Q: What does r2SCAN give for TiMoN2 (P-3m1)?
A: The density of states N(E) averaged over approximately EF ± 0.4 eV is 0.419 states/eV per atom, the spin polarization near the Fermi level is -2.68 % and the largest local magnetic moment (spin contribution) is 0.376 Bohr magnetons.

Task: estimate the PET-MAD-S 1.6 (machine-learned potential) result for Ni2Si (No. 62) (-3% biaxial strain parallel to (001)).
Answer: total energy per atom referenced to zero strain 19.79 meV/atom and mean in-plane stress σ∥ (positive = tensile) -10.56 GPa

Task: estimate the PBE result for MgSiN2 (R3m) (+3% biaxial strain in the (0001) plane, other dimensions held) (remark: without LO-TO splitting).
Answer: maximum zone-center phonon frequency (no LO-TO splitting) 994 cm-1
Experimentally, unstrained MgSiN2 (wurtzite-derived orthorhombic, Pna21) has a highest zone-centre phonon of 1026 cm⁻¹ (powder, Raman).

Q: What does PBE+D3(BJ) give for δ-Sb2Te (+0.5% biaxial strain parallel to (0001)) (remark: doubtful)?
A: The density of states N(E) averaged over approximately EF ± 0.2 eV is 0.081 states/eV per atom.